DFT results

* V (No. 229): r2SCAN+D3 net magnetic moment 0.00 μB per atom
* Ba2TiGe2O8 (No. 35): revPBE+D3 (remark: of the electrons alone, at long wavelengths) refractive index 1.86, birefringence 0.0472
* alpha-CsPbCl3: r2SCAN+D4 bulk modulus 25 GPa [measured: bulk modulus = 20.5 GPa (cubic perovskite, single crystal, 323 K, adiabatic, Hill average from single-crystal elastic constants, ultrasonic pulse)]
* intermetallic FeGa3 (No. 136): DFT-PBE lattice constant a 6.268 Å, lattice constant c 6.577 Å [measured: a = 6.263, c = 6.556 Å (tP16)]
* Sr2(VO)3(SeO3)5 (No. 62), cell and ions relaxed in r2SCAN+U: DFT-HSE06 calculated band gap 4.00 eV
* cotunnite-type PbBr2 (Pnma): r2SCAN+rVV10, corrected for spin-orbit coupling formation energy -0.96 eV per atom [measured: formation enthalpy = -66.2 kcal/mol (PbCl2 type, 298 K)]
* HfRh (Pm-3m): LAK spin moment of Rh 0.00 μB
* NbBr5 (niobium bromide) (No. 2): revPBE+D3 formation energy -0.81 eV per atom [measured: NbBr5 (monoclinic): formation enthalpy = -556 kJ/mol (298 K)]
* YVO4 (yttrium vanadium oxide) (No. 141): DFT-PBE (remark: without LO-TO splitting) highest zone-center phonon frequency 877 cm⁻¹ [measured: highest zone-centre phonon = 890 cm⁻¹ (spontaneous Raman)]
* rock-salt KBr (No. 225): DFT-PBEsol (remark: of the electrons alone, at long wavelengths) refractive index 1.62, birefringence 0.000 [measured: refractive index = 1.56 (at 587.6 nm, 295 K)]
* alpha-Li2IrO3: HSE06+D3 (remark: in its own antiferromagnetic order) net magnetic moment 0.00 μB per atom
* Cs2NaBiCl6 (cesium sodium bismuth chloride) (No. 225), r2SCAN+rVV10 optimized structure: G0W0 from HSE06 calculated band gap 6.29 eV [measured: optical gap = 3.42 eV (UV-vis absorption)]
* intermetallic Rh2VSn (No. 139): RPBE (remark: in its own antiferromagnetic order) net magnetic moment 0.00 μB per atom
* Zr2InC MAX phase: RPBE formation energy -0.70 eV per atom
* ferruccite (NaBF4) (No. 63): HSE06+D3 volume 11.7 Å³ per atom [measured: volume = 12.11 Å³/atom (diffraction)]
* perovskite LaScO3: r2SCAN0 volume 13.2 Å³ per atom [measured: volume = 13.31 Å³/atom (diffraction)]